Calculated properties

crystal  symmetry  case  theory  average volume per atom [A^3/atom]  measured
WReO₆ (tungsten rhenium oxide)  P4/mmm  P = 9 GPa  vdW-DF-cx  13  -
TiTaO4  I-4m2  at 12 GPa  DFT (PBEsol)  11  -
intermetallic TaNbMo₂Al₁₂  Pmmm  -1.2% uniaxial deformation along [100]  MACE-MPA-0 (machine-learned potential)  15  -
strontium manganese trioxide  I4/mcm  -  DFT (PBEsol)  11  SrMnO3 (P63/mmc): volume 11.64 Å³/atom (diffraction)
HgO  P3221  -  MACE-MPA-0+D3(BJ) (machine-learned potential)  17  HgO (Imm2): volume 16.13 Å³/atom (diffraction)
WReTe4  P-6m2  -  rev-vdW-DF2  26  -
ordered Li₀.₇₅Na₀.₂₅  Fm3̄m  -  DFT (PBEsol)  24  -
TbFe₆In₄Si₂ (terbium iron indium silicide)  P6/mmm  -  DFT (PBE)  16  -